Computed values

formula & symmetry & system & functional & volume [Å³ per atom] & experiment \\
\hline
NbRh2 & P63/mmc & - & N12 & 15.0 & - \\
beta-AlAgO2 & - & +1.5% uniaxial strain along [001] & mBEEF & 13.0 & unstrained AlAgO2 (Pna21): volume = 12.73 Å³/atom (diffraction) \\
HfCs2F6 & P-3m1 & - & vdW-DF-C09 & 18.5 & volume = 19.65 Å³/atom (diffraction) \\
ScOBr & P4/nmm & - & r2SCAN & 18.7 & ScOBr (Pmmn): volume = 20.36 Å³/atom (293 K, diffraction) \\
Zr3S4Te2 & P-3m1 & at 6 GPa & r2SCAN+rVV10 & 22.5 & - \\
CaKSb & P4/nmm & - & r2SCAN & 39.2 & - \\
Na2KP & R3m & - & WC & 30.0 & - \\
MgCu2O3 & Pmmn & - & TM & 9.8 & volume = 9.94 Å³/atom (diffraction) \\
RuGe2 & C2/m & +1% uniaxial strain along [100] & PBEsol & 15.4 & - \\
BaNaSF & P4/nmm & +3.6% uniaxial strain along [001] & r2SCAN & 22.9 & - \\
PbFe6Si & P4/mmm & - & AM05 & 12.1 & - \\
ordered Ta0.5Nb0.5Mo4 & Cmmm & - & r2SCAN+SOC & 16.1 & - \\
rammelsbergite (NiAs2) & - & - & PBEsol & 16.0 & volume = 16.29 Å³/atom (diffraction) \\
La4Se3O4 & Amm2 & -2.4% biaxial strain in the (010) plane & LDA & 19.5 & unstrained La4Se3O4 (Amm2): volume = 21.02 Å³/atom (298 K, diffraction) \\
VMgI4 & R-3m & +3.6% uniaxial strain along [11-20] & LDA & 30.6 & - \\
BCl & P4_2/nmc & at 0.5 GPa & LDA & 17.9 & BCl (P42/nmc) at ambient pressure: volume = 22.29 Å³/atom (diffraction) \\
MgPb2SnS4 & P2/m & - & SCAN & 23.6 & - \\
Au5PdNb2Mg4 & I4/mmm & - & PET-OMat-S (machine-learned potential) & 17.5 & - \\
SnPtSc & F-43m & - & LDA & 20.6 & SnPtSc (P-62c): volume = 19.13 Å³/atom (diffraction) \\
Sn2TiSe6 & C2/m & -3.6% uniaxial strain along [010] & rVV10 & 25.6 & - \\
TaPt2 & Immm & - & HSE06 & 15.7 & TaPt2 (Cmcm): volume = 15.90 Å³/atom (diffraction) \\
FeGe & Pm-3m & - & PET-OMat-S (machine-learned potential) & 12.0 & FeGe (P213): volume = 12.89 Å³/atom (diffraction) \\
rhombohedral InSe & - & +1.5% uniaxial strain along [1-100] & PBEsol+D3 & 28.6 & - \\
η-Hf3N2 & R-3m & - & PBEsol & 13.6 & - \\